Task: estimate the G0W0 with spin-orbit coupling result for cerium yttrium oxide (Ce₂Y₂O₇) (Fd3̄m).
Answer: calculated band gap 3.08 eV

Task: estimate the r²SCAN result for the (111) surface plane of scandium titanium oxide (Sc₂Ti₂O₇) (C2/m).
Answer: surface energy 1.03 J/m2

Task: estimate the r²SCAN result for Fe3Ni12Ge (Im-3m).
Answer: bulk modulus 209 GPa

Q: What does r²SCAN give for intermetallic RuPt₃ (P4/nmm)?
A: The adsorption energy of H2O by r2SCAN is -0.71 eV, the adsorption energy of NH3 by r2SCAN is -1.28 eV and the adsorption energy of H2O less that of NH3 by r2SCAN is 0.574 eV.

Task: estimate the r²SCAN result for ZrCa₂Si₄O₁₂ (P2₁/m).
Answer: shear modulus 48 GPa and Young's modulus 123 GPa

Q: What does r²SCAN give for intermetallic Cu₅In (P6̄2m)?
A: The magnetic moment is 0.00 μB/atom.

Q: What does r²SCAN give for calcium zinc fluoride (CaZn₂F₆) (P3̄1m)?
A: The volume is 13.0 Å³/atom.

Task: estimate the r2SCAN+rVV10 result for BaHfN2 (P4/nmm).
Answer: calculated band gap 1.62 eV
Measurements on BaHfN2 (P4/nmm) find a band gap of 2.17 eV (polycrystal, optical absorption edge).